Computed values

alpha-cristobalite SiO2, (001) surface, 7.0-Å-thick slab by PBE+D3(BJ) => electron affinity 4.40 eV; vs measured: SiO2 (amorphous): electron affinity = 0.9 eV (300 K, approximate)
LiGaTe2 [P-4m2, no. 115] by PBEsol => volume 29.1 Å³ per atom
cotunnite (PbCl2), (010) surface, 9.0-Å-thick slab by r2SCAN => mean distance to the nearest neighbour 2.767 Å, distance between the film's outermost nuclei 7.890 Å, shortest distance between two atoms 2.711 Å
delafossite CuRhO2 [R-3m], Pb substituting for Cu, 1 in 7 by PBE => calculated widest gap near the Fermi level 0.569 eV, calculated gap between filled and empty levels 0.000 eV; vs measured: CuRhO2 (R-3m): optical gap = 1.9 eV (roughly, at an unstated temperature, by diffuse reflectance, on a powder)
Cd2PCl [R3m, no. 160] by r2SCAN => volume 28.0 Å³ per atom
HfZr2Ti2N5 [Cm], B substituting for N (next to 1 Hf, 1 Ti and 4 Zr), 1 in 15 by r2SCAN => lattice constant a 10.48 Å, lattice constant b 3.168 Å, lattice constant c 7.758 Å, mean distance from the doped site to its 6 nearest neighbours 2.261 Å, change in volume per atom 1.204 %
Na2LiTe3 [Cmcm, no. 63], (100) surface, 7.0-Å-thick slab by PBEsol => work function 3.51 eV
ordered Sn0.75Ge0.25O2 [Immm, no. 71], neutral O vacancy (site 3 of 3), 24-site supercell, all Δμ = 0 relative to the elemental phases by rSCAN (remark: doubtful: it includes the strain energy of another functional's geometry) => formation energy 4.41 eV
CdPb2Hg3S3Se3 [P31m, no. 157] by PET-OMat-S (machine-learned potential) => formation energy -0.31 eV per atom
Zr2TiN3 [P-3m1, no. 164], Mn on the Ti site, 1-in-4 replacement by PBEsol => lattice constant a 3.162 Å, lattice constant c 7.660 Å, mean distance from the doped site to its 6 nearest neighbours 2.218 Å, change in volume per atom 0.544 %
HgPb2SnS4 [P2/m, no. 10] by AM05 => density of states within about 0.4 eV of the Fermi level 0.173 states/eV per atom
Ta2O5 [Pmmn, no. 59], (010) surface, 6.5-Å-thick slab by PBEsol => ionization energy 5.65 eV
CrB4 [Immm, no. 71], (110) surface, 9.7-Å-thick slab by SevenNet-l3i5 (machine-learned potential) => surface energy 2.21 J/m²
wurtzite CdS, (10-10) surface, 10.9-Å-thick slab by HSE06@PBE => ionization energy 6.60 eV; vs measured: CdS (P63mc): ionisation energy = 7.21 eV
příbramite (CuSbSe2) [Pnma, no. 62], (010) surface, 6.1-Å-thick slab by PBE => mean distance to the nearest neighbour 2.435 Å, distance between the film's outermost nuclei 4.223 Å, shortest distance between two atoms 2.348 Å
ordered Sb2Se0.5Te2.5, 2D sheet by r2SCAN+D4 => ionization energy 4.97 eV